{"formula": "hexagonal diamond Si", "sg": "P63/mmc, No. 194", "case": "(11-20)-plane biaxial strain: -1%", "xc": "CAM-B3LYP", "calculated smallest direct gap [eV]": 4.411, "energy relative to the unstrained cell [meV/atom]": 3.342, "mean in-plane stress, positive in tension [GPa]": -2.509, "observed": "unstrained Si (phase not stated): smallest direct gap 3.4 eV (4.2 K, at the Γ point)"}
{"formula": "MoNb6Zn", "sg": "I4/mmm, No. 139", "xc": "PET-OMat-S (machine-learned potential)", "bulk modulus [GPa]": 165}
{"formula": "GeHf2O8Ti", "sg": "C222, No. 21", "case": "with the lattice vectors of Hf2SnGeO8", "xc": "HSE06 hybrid DFT", "calculated smallest direct gap [eV]": 4.466}
{"formula": "Ca4Pd4ZnCd", "sg": "C2/m", "xc": "r2SCAN+SOC", "density of states within about 0.2 eV of the Fermi level [states/eV per atom]": 0.402}
{"formula": "LaPdRhY", "sg": "Amm2, No. 38", "xc": "GGA-PBEsol", "Poisson's ratio (Hill average)": 0.367, "longitudinal speed of sound in a polycrystal [km/s]": 3.894, "transverse speed of sound in a polycrystal [km/s]": 1.787, "elastic Debye temperature [K]": 213.4}
{"formula": "GaTa", "sg": "P21/m, No. 11", "xc": "r2SCAN+SOC", "density of states within about 0.4 eV of the Fermi level [states/eV per atom]": 0.221}
{"formula": "I4K2NaRb", "sg": "P2/m, No. 10", "xc": "HSE06 hybrid DFT", "remark": "without LO-TO splitting", "highest zone-center phonon [cm-1]": 125}
{"formula": "BeBrI3Zn", "sg": "P1, No. 1", "xc": "rVV10", "volume [Å³/atom]": 34.3}
{"formula": "Cu3Ru5", "sg": "P-6m2, No. 187", "case": "with the lattice vectors of Ru5Pt3", "xc": "r2SCAN meta-GGA", "mean distance to the nearest neighbour [Å]": 2.676, "mean distance from the Cu site to its 12 nearest neighbours [Å]": 2.735}
{"formula": "HfMg6O8", "sg": "Fm-3m, No. 225", "xc": "r2SCAN+D3(BJ)", "formation energy [eV/atom]": -3.07}
{"formula": "CaCoOS", "sg": "Cmc21, No. 36", "case": "+1.5% [010]/[100] shear strain", "xc": "r2SCAN+rVV10", "magnetic moment [μB/atom]": 0.00}
{"formula": "Br4GaHg", "sg": "P-1, No. 2", "case": "at 6 gigapascals", "xc": "evGW0@PBEsol", "calculated smallest direct gap [eV]": 3.946}
{"formula": "Mg3OSn", "sg": "Pm-3m, No. 221", "xc": "r2SCAN meta-GGA", "volume [Å³/atom]": 16.4}
{"formula": "BaHf2O6Sr", "sg": "R3, No. 146", "case": "+0.75% [0001]/[11-20] shear strain", "xc": "r2SCAN meta-GGA", "static dielectric constant": 13.1}
{"formula": "Mg2Se2Te3Zn3", "sg": "R3m, No. 160", "xc": "HSE06 hybrid DFT", "calculated band gap [eV]": 1.86}
{"formula": "Hf3O8Pb", "sg": "Immm, No. 71", "case": "-3% equibiaxial strain in (001), other strain components zero", "xc": "GGA-PBEsol", "remark": "without LO-TO splitting", "highest zone-center phonon [cm-1]": 833}
{"formula": "InOSc3", "sg": "Pm-3m, No. 221", "xc": "GGA-PBEsol", "lattice constant a [Å]": 4.393, "density [g/cm³]": 5.205, "mean distance to the nearest neighbour [Å]": 2.378}
{"formula": "CdS2Sn", "sg": "C2, No. 5", "case": "with the lattice vectors of SnHgS2", "xc": "GGA-PBEsol", "mean distance to the nearest neighbour [Å]": 2.577, "mean distance from the Cd site to its 4 nearest neighbours [Å]": 2.567}
{"formula": "8H-SZn", "sg": "P63mc, No. 186", "case": "at 3 gigapascals", "xc": "r2SCAN meta-GGA", "volume [Å³/atom]": 18.9, "observed": "SZn (8-layer polytype, P63mc) at ambient pressure: volume 19.71 Å³/atom (diffraction)"}
{"formula": "Ta2CrCo", "sg": "Fm-3m", "case": "on the lattice of Ta2CrRu", "xc": "GGA-PBEsol", "calculated band gap [eV]": 0.00}
{"formula": "Sr3V2O8", "sg": "R-3m", "xc": "OFR2", "volume [Å³/atom]": 13.9, "observed": "volume 14.10 Å³/atom (diffraction)"}
{"formula": "B3 BeS", "case": "+3% equibiaxial strain in (001), other strain components zero", "xc": "rSCAN", "calculated smallest direct gap [eV]": 5.874}
{"formula": "GaPSc2", "sg": "R-3m, No. 166", "xc": "HSE06 hybrid DFT", "lowest optical phonon at the zone centre (negative if imaginary) [cm⁻¹]": 138.1}
{"formula": "Ba2BiNSr", "sg": "P4/mmm, No. 123", "xc": "DFT-LDA", "remark": "without LO-TO splitting", "highest zone-center phonon [cm-1]": 154}
{"formula": "GaInN5Sc3", "sg": "Imm2, No. 44", "xc": "PET-OMAD-S (machine-learned potential)", "volume [Å³/atom]": 11.1}
{"formula": "IrTaO4", "sg": "I41md", "xc": "SCAN0", "calculated band gap [eV]": 3.56}
{"formula": "HfRh2Zn", "sg": "Pmmm", "case": "on the lattice of TaRh2Zn", "xc": "GGA-PBEsol", "density of states within about 0.2 eV of the Fermi level [states/eV per atom]": 0.299, "mean Fermi velocity [10⁵ m/s]": 6.010, "Drude plasma energy (mean over directions) [eV]": 5.017, "resistivity times mean free path, ρλ (mean over directions) [10⁻¹⁶ Ω m²]": 13.98}
{"formula": "Ga3AlSbAs3", "sg": "Pmm2", "xc": "vdW-DF3-opt1", "calculated smallest direct gap [eV]": 0.225}
{"formula": "AlSb", "case": "(111)-plane biaxial strain: -1%", "xc": "GGA-PBEsol", "calculated smallest direct gap [eV]": 1.515, "observed": "unstrained AlSb (F-43m): smallest direct gap 2.22 eV (300 K)"}
{"formula": "InIr2Y2", "sg": "Immm, No. 71", "case": "(100)-plane biaxial strain: -1.5%", "xc": "PET-OMAD-S (machine-learned potential)", "remark": "without LO-TO splitting", "highest zone-center phonon [cm-1]": 198}
{"formula": "O6PbSrTi2", "sg": "Pmm2, No. 25", "xc": "GGA-PBEsol", "calculated band gap [eV]": 2.08, "observed": "Pb0.5Sr0.5TiO3 (alloy): optical gap 3.55 eV (film)"}
{"formula": "Al2Na2Po3Te", "sg": "Fmm2, No. 42", "xc": "HSE06 hybrid DFT", "remark": "doubtful: it includes the strain energy of another functional's geometry", "energy of mixing from NaAlPo2 and NaAlTe2 in the I4/mcm structure [meV/atom]": 1.957}